Simulation summary

compound & symmetry & experiment & functional & remark & volume [Å³/atom] \\
\hline
ilmenite-type sodium bismuthate & - & volume 14.31 Å³/atom (diffraction) & vdW-DF2 & - & 16 \\
cubic Laves phase GdAl$_2$ & - & - & HSE06+D3 & - & 19 \\
tetragonal zirconium germanate & I4$_1$/a & volume 10.41 Å³/atom (diffraction) & HSE06+D3 & - & 10 \\
orthorhombic arsenic pentoxide & - & volume 12.07 Å³/atom (diffraction) & PBE & - & 13 \\
C14 Laves phase NbFe2 & P63/mmc & - & vdW-DF-cx & - & 12 \\
Pb2O3 & P21/c & volume 15.28 Å³/atom (diffraction) & PBEsol & - & 15 \\
diamond cubic silicon & - & volume 20.02 Å³/atom (298 K, diffraction) & vdW-DF-cx & - & 20 \\
Bi2Hg3S2Cl8 & C2/m & volume 26.40 Å³/atom (293 K, diffraction) & r²SCAN+D3 & - & 27 \\
L12 ThRh$_3$ & - & volume 18.17 Å³/atom (diffraction) & optB86b-vdW & - & 17 \\
orthorhombic CsPbI$_2$Br & Pnma & CsPbI2Br (P21/m): volume 48.16 Å³/atom (295 K, diffraction) & BLYP & - & 51 \\
L12 Cu3Au & Pm-3m & volume 13.08 Å³/atom (diffraction) & rVV10 & - & 14 \\
D022 VAl3 & I4/mmm & - & optB86b-vdW & - & 15 \\
half-Heusler HfPtSn & - & volume 20.94 Å³/atom (diffraction) & revPBE+D3 & - & 21 \\
trigonal manganese(II) bromide & P$\bar{3}$m1 & - & BLYP & it relaxed far from the starting structure & 52 \\
zinc-blende indium arsenide & F$\bar{4}$3m & volume 27.79 Å³/atom (diffraction) & BEEF-vdW & - & 30 \\
FeSi-type PdGa & - & volume 14.68 Å³/atom (295 K, diffraction) & r2SCAN & - & 15 \\
orthorhombic strontium hydroxide & Pnma & - & r2SCAN & - & 12 \\
cubic tin telluride & - & volume 31.11 Å³/atom (diffraction) & SCAN & - & 32 \\
monoclinic Pb$_4$(BO$_3$)$_2$(SO$_4$) & P2$_1$/c & volume 14.55 Å³/atom (294 K, diffraction) & RPBE & - & 17 \\
cubic copper nitride & - & volume 13.87 Å³/atom (diffraction) & optB86b-vdW & - & 14 \\
Heusler Pd$_2$MnSn & - & volume 16.25 Å³/atom (diffraction) & B3LYP & - & 17 \\
c-boron nitride & - & volume 5.91 Å³/atom (diffraction) & HSEsol & - & 6 \\
orthorhombic chromium(III) oxychloride & Pmmn & - & HSE06+D3 & - & 16 \\
MAX-phase Ti$_2$GeC & - & - & B3LYP & - & 14 \\